Simulation summary

According to MACE-MPA-0+D3(BJ) (machine-learned potential), Mg2Zn3S4Se (I-4m2) has a volume per atom of 21.3 Å3/atom.
According to r²SCAN+D3(BJ), HfSSe (P3m1) ((0001) plane strained biaxially by +1%) has a volume per atom of 24.1 Å3/atom.
When BaCu3O4 (Cmmm) is measured, the volume is 14.97 Å³/atom (diffraction). According to r2SCAN, BaCu3O4 (Cmmm) has a volume per atom of 14.9 Å3/atom.
According to r2SCAN, ZnGa2SiN4 (Pmm2) has a volume per atom of 10.9 Å3/atom.
According to BEEF-vdW, AgCu2PS4 (Pmn21) (uniaxial strain ε = +0.8% along [010]) has a volume per atom of 19.5 Å3/atom.
At the SevenNet-l3i5 (machine-learned potential) level, CdSiTeO6 (P312) shows a volume per atom of 11.9 Å3/atom.
According to r²SCAN+rVV10, HfTi2GeO8 (Cmmm) has a volume per atom of 10.6 Å3/atom.
According to PBEsol, MgPbCdSnTe4 (P2/m) has a volume per atom of 29.4 Å3/atom.